PET-MAD-S 1.6 (machine-learned potential) gives BeGePSb (Cc) an enthalpy of formation of -0.12 eV per atom.

AM05 gives B2 TiRu an enthalpy of formation of -0.72 eV per atom. In experiments on it, the formation enthalpy is -154 kJ/mol (calorimetry).